Simulation summary

Task: estimate the r2SCAN+rVV10 result for the Sc-Mg-Bi compound ScMgBi<sub>2</sub> (R3m).
Answer: resistivity–mean free path product along the worst axis 26.6 ×10⁻¹⁶ Ω m²

Task: estimate the r2SCAN+rVV10 result for C<sub>13</sub>H<sub>9</sub>NO<sub>6</sub> (P-1).
Answer: calculated direct gap E<sub>g</sub>^dir 2.33 eV

Q: What does r2SCAN+rVV10 give for the rubidium telluride Rb<sub>2</sub>Te<sub>3</sub> (Immm)?
A: The formation energy from the elements is -0.87 eV/atom.

Task: estimate the DFT-r2SCAN result for the Ti-Mo compound Ti<sub>2</sub>Mo<sub>5</sub> (R-3m).
Answer: hyperbolic bandwidth 0.00 eV and avg. Im ε<sub>inter</sub> for λ from 800 to 2500 nm 59

Q: What does DFT-r2SCAN give for the palladium gallium germanide PdGaGe (F-43m)?
A: The Re ε<sub>r</sub> at 633 nm wavelength is 1.3 and the imaginary part of the dielectric function at 633 nm is 19.

Task: estimate the DFT-r2SCAN result for the silver zinc antimonide AgZnSb (Aem2).
Answer: C<sub>11</sub> 133 GPa, C<sub>12</sub> 55.7 GPa, C<sub>13</sub> 32.5 GPa, C<sub>22</sub> 117 GPa, C<sub>23</sub> 27.5 GPa and C<sub>33</sub> 75.1 GPa

Task: estimate the DFT-r2SCAN result for the Ni-Ag-Ga compound Ni<sub>5</sub>AgGa<sub>4</sub> (P4/mmm).
Answer: interband part of Im ε(ω) at a photon energy of 3 eV 6.6 and interband part of Im ε(ω) at a photon energy of 5 eV 8.4

Q: What does r2SCAN+U+rVV10 shifted to the HSE06 gap give for VCl<sub>2</sub>F<sub>2</sub> (P2/c)?
A: The calculated absorption threshold measured from the band-gap energy is 0.03 eV, the direct absorption onset at α = 10 μm⁻¹ is 2.49 eV, the direct absorption coefficient at 589 nm is 1.1 per μm and the ideal solar cell efficiency η (thickness L = 0.5 μm, direct absorption) is 19.8 %.

Q: What does DFT-r2SCAN give for the lanthanum gold gallium silicide La<sub>2</sub>Au<sub>4</sub>GaSi<sub>3</sub> (P-4m2)?
A: The magnitude of e²qQ/h at the Ga site is 29.1 MHz and the Ga NQR frequency ν<sub>NQR</sub> (highest line) is 14.5 MHz.

Task: estimate the DFT-r2SCAN result for the silver copper fluoride Ag<sub>2</sub>CuF<sub>4</sub> (Cmmm).
Answer: mass density 5.25 g/cm3

Task: estimate the DFT-r2SCAN result for TiPTe (Immm).
Answer: R(450 nm) 51 %, R(550 nm) 47 %, R(633 nm) 46 % and R(650 nm) 46 %

Q: What does DFT-r2SCAN give for SrSiP<sub>2</sub> (I-42d)?
A: The B/G ratio is 2.04, the longitudinal acoustic velocity is 5.57 km s⁻¹, the shear sound velocity is 3.03 km s⁻¹, the mean sound speed is 3.38 km s⁻¹, the θ<sub>D</sub> is 354 K and the κ<sub>ph</sub>,min is 0.80 W/m-K.

Task: estimate the r2SCAN+rVV10 result for the barium antimonide BaSb<sub>2</sub> (P2<sub>1</sub>/m).
Answer: density of states at the Fermi level 0.076 per eV per atom

Task: estimate the DFT-r2SCAN result for the Nb-W compound NbW<sub>4</sub> (C2/m).
Answer: bare Drude plasma energy 7.09 eV, smallest principal Drude plasma energy ħω_p 6.99 eV, energy of the lowest plasmon mode 15.44 eV, −Re(ε)/Im(ε) at a wavelength of 633 nm 0.10, solar absorptance α<sub>s</sub> (opaque) 36 % and visible transmittance T<sub>vis</sub> at a film thickness of 10 nm 20 %

Task: estimate the DFT-r2SCAN result for the La-Pt-Zn-Ga compound LaPt<sub>2</sub>ZnGa<sub>2</sub> (P-3m1).
Answer: nearest-neighbour bond length d(Pt–Ga) 2.51 angstrom, nearest-neighbour bond length d(Zn–Ga) 2.83 angstrom and nearest-neighbour bond length d(La–Pt) 3.28 angstrom

Task: estimate the DFT-r2SCAN result for Ca2MnRh2 (Immm).
Answer: density of states at the Fermi level 0.41 per eV per atom

Q: What does DFT-r2SCAN give for B2 NiSi (Pm-3m) (remark: metallic, and in good metals electrons carry most of the heat)?
A: The κ<sub>e</sub> (Wiedemann–Franz, 300 K) is 38 W/m-K, the B/G ratio is 7.20, the longitudinal acoustic velocity is 6.02 km s⁻¹, the shear sound velocity is 2.06 km s⁻¹, the mean sound speed is 2.34 km s⁻¹, the θ<sub>D</sub> is 314 K and the κ<sub>ph</sub>,min is 1.1 W/m-K.
When NiSi (Pnma) is measured, the Debye temperature is 497 K (single crystal, calorimetric, T^3 term of the low-temperature specific heat).

Q: What does DFT-r2SCAN give for BaScMg2 (P4/mmm)?
A: The interband part of Im ε(ω) at a photon energy of 0.5 eV is 54, the interband part of Im ε(ω) at a photon energy of 0.75 eV is 46, the interband part of Im ε(ω) at a photon energy of 1 eV is 27, the interband part of Im ε(ω) at a photon energy of 1.25 eV is 20, the interband part of Im ε(ω) at a photon energy of 1.5 eV is 19 and the interband part of Im ε(ω) at a photon energy of 2 eV is 12.

Task: estimate the DFT-r2SCAN result for Eu<sub>3</sub>WO<sub>6</sub>(BO<sub>3</sub>) (P6<sub>3</sub>).
Answer: electron effective mass m<sub>n</sub>* (density of states) 16 mₑ, effective DOS N<sub>c</sub> (T = 300 K) 1.7e+21 cm⁻³, spacing of the two lowest conduction bands in the spin channel of the CBM 0.00 eV, spin splitting between the conduction band edges 2.73 eV, effective mass of holes 15 mₑ and valence band DOS mass 11 mₑ

Task: estimate the r2SCAN shifted to the HSE06 gap result for SrGdO(BO<sub>3</sub>) (Pnma).
Answer: n(0) 1.77, optical dielectric constant 3.12, optical constant n at 589 nm 1.79, long-wavelength birefringence 0.022, birefringence (λ = 589 nm) 0.022 and Abbe's number 54

Q: What does DFT-r2SCAN give for Ce2ThSi6 (P6/mmm)?
A: The closest Si–Si contact distance is 2.35 angstrom, the nearest-neighbour bond length d(Ce–Si) is 3.15 angstrom and the nearest-neighbour bond length d(Th–Si) is 3.16 angstrom.

Task: estimate the DFT-r2SCAN result for the gallium chromium sulfide GaCrS<sub>3</sub> (Pnma).
Answer: formation energy from the elements -0.95 eV/atom

Q: What does DFT-HSE06 give for the hafnium tin sulfide Hf<sub>3</sub>Sn<sub>2</sub>S<sub>8</sub> (C2/m)?
A: The calculated band gap is 1.28 eV.

Q: What does DFT-r2SCAN give for the Pd-Cu-Al compound Pd<sub>2</sub>Cu<sub>2</sub>Al<sub>3</sub> (R-3m)?
A: The Pd 4d electron count per atom (filled states) is 9.4, the Pd 4d-band center vs. E<sub>F</sub> (occupied states) is -4.24 eV, the Cu 3d electron count per atom (filled states) is 9.7, the Cu 3d-band center vs. E<sub>F</sub> (occupied states) is -3.40 eV, the Al 3p electron count per atom (filled states) is 2.4 and the Al 3p-band center vs. E<sub>F</sub> (occupied states) is -4.24 eV.

Task: estimate the r2SCAN+rVV10 result for the rubidium gold selenide Rb<sub>2</sub>Au<sub>2</sub>Se<sub>3</sub> (C2/c).
Answer: Rb 4p electron count per atom (filled states) 6.0, occupied Rb 4p band centre relative to the VBM -10.85 eV, Au 5d electron count per atom (filled states) 9.6, occupied Au 5d band centre relative to the VBM -3.22 eV, Se 4p electron count per atom (filled states) 4.6 and occupied Se 4p band centre relative to the VBM -2.31 eV

Q: What does DFT-r2SCAN give for the Ca-Ni-Al compound Ca<sub>3</sub>Ni<sub>3</sub>Al (Cmcm)?
A: The C<sub>11</sub> is 107 GPa, the C<sub>12</sub> is 43.4 GPa, the C<sub>13</sub> is 47.6 GPa, the C<sub>22</sub> is 78.3 GPa, the C<sub>23</sub> is 39.2 GPa and the C<sub>33</sub> is 105 GPa.

Q: What does DFT-r2SCAN give for the Mg-Ti-Fe-Rh compound Mg<sub>2</sub>TiFeRh<sub>4</sub> (P4/mmm)?
A: The mean atomic volume is 14.2 Å³ per atom.

Q: What does r2SCAN+rVV10 give for the thallium cerium scandium sulfide Tl<sub>4</sub>Ce<sub>3</sub>ScS<sub>8</sub> (R-3m)?
A: The mean atomic volume is 26.8 Å³ per atom.

Task: estimate the r2SCAN+rVV10 result for C<sub>22</sub>H<sub>20</sub>Ag<sub>2</sub>F<sub>6</sub>N<sub>4</sub>O<sub>6</sub>S<sub>2</sub> (P-1).
Answer: E<sub>hull</sub> 322 meV atom⁻¹, E<sub>coh</sub> 4.76 eV/atom and mass density 2.20 g/cm3

Q: What does DFT-r2SCAN give for RhTeS2 (R-3m)?
A: The resistivity–mean free path product along the worst axis is 81.1 ×10⁻¹⁶ Ω m².

Task: estimate the r2SCAN+rVV10 result for the scandium chloride Sc<sub>5</sub>Cl<sub>8</sub> (C2/m).
Answer: average QTAIM atomic volume of Sc 13.3 Å^3 and average QTAIM atomic volume of Cl 28.9 Å^3

Q: What does r2SCAN+U give for the aluminum vanadium oxide Al<sub>2</sub>VO<sub>5</sub> (Cmcm)?
A: The effective density of states in the valence band at 300 K is 1.4e+20 cm⁻³, the separation of the two highest valence bands in the VBM spin channel is 0.04 eV and the energy separation between the spin-up and spin-down valence-band maxima is 1.56 eV.